Computed values

Measurements on HfN (Fm-3m) find a volume of 11.53 Å³/atom (diffraction). Within r²SCAN, HfN [P63/mmc] is found to have an atomic volume of 11.8 Å3/atom.
YInSe3 [R3m] was studied in r2SCAN+rVV10, where its atomic volume equals 28.7 Å3/atom.
Within HSE06, Mg2O3Zn [P-3m1] is found to have an atomic volume of 9.4 Å3/atom.
ScTaGe [I4/mmm] was studied in r²SCAN, where its atomic volume equals 18.9 Å3/atom.
Measurements on CCaN2 (R-3m) find a volume of 14.54 Å³/atom (diffraction). CCaN2 [R-3m] was studied in r2SCAN+rVV10, where its atomic volume equals 14.3 Å3/atom.
ErIrSn [P-62m] was studied in r²SCAN, where its atomic volume equals 20.6 Å3/atom.
In the lab, NiZn (Pm-3m) shows a volume of 12.30 Å³/atom (diffraction). beta-NiZn [Pm-3m] was studied in r²SCAN, where its atomic volume equals 11.6 Å3/atom.
Measurements on Ge2Pt (Pnnm) find a volume of 17.39 Å³/atom (diffraction). Ge2Pt [Fm-3m] was studied in r²SCAN, where its atomic volume equals 18.1 Å3/atom.
Within r²SCAN, CaOSZn [P63mc] is found to have an atomic volume of 17.3 Å3/atom.
Within r²SCAN, KDyO2 [R-3m] is found to have an atomic volume of 16.0 Å3/atom.
GaNb8 [Fmmm] was studied in r²SCAN, where its atomic volume equals 17.7 Å3/atom.
Within r2SCAN+U, Ca12Fe8Zr8Si3CO48 [I-4] is found to have an atomic volume of 12.4 Å3/atom.
GeNiO6Te [P-31c] was studied in r2SCAN+U, where its atomic volume equals 10.6 Å3/atom.
Within r2SCANh, F8O40Ti7Tl8W8Zr [Cm] is found to have an atomic volume of 15.2 Å3/atom.
Experiment gives Ca2InN (Cmcm) a volume of 22.16 Å³/atom (diffraction). Ca2InN [Cmcm] was studied in r²SCAN, where its atomic volume equals 21.9 Å3/atom.
As measured, O4SeSr (P21/c) has a volume of 14.52 Å³/atom (diffraction). monazite-type O4SeSr was studied in r2SCAN+rVV10, where its atomic volume equals 14.3 Å3/atom.
Within r²SCAN, Ge2HfRu [Pbam] is found to have an atomic volume of 16.1 Å3/atom.
AsBiS3 [Pna21] was studied in r²SCAN, where its atomic volume equals 26.3 Å3/atom.
In the lab, MgMo3O12Zr (Pna21) shows a volume of 17.60 Å³/atom (298 K, diffraction). MgMo3O12Zr [Pna21] was studied in HSE06, where its atomic volume equals 18.2 Å3/atom.
Within r²SCAN, GaPt [P4/mmm] is found to have an atomic volume of 14.8 Å3/atom.
La2N2S [C2/c] was studied in r2SCAN+rVV10, where its atomic volume equals 18.9 Å3/atom.
Cu2O6Sr3 [I4/mmm] was studied in r²SCAN, where its atomic volume equals 13.3 Å3/atom.
As measured, AlCl3 (C2/m) has a volume of 22.09 Å³/atom (diffraction). AlCl3 [C2/m] was studied in r²SCAN, where its atomic volume equals 23.4 Å3/atom.
Within r2SCANh, Ti15GeO32 [P-4m2] is found to have an atomic volume of 11.2 Å3/atom.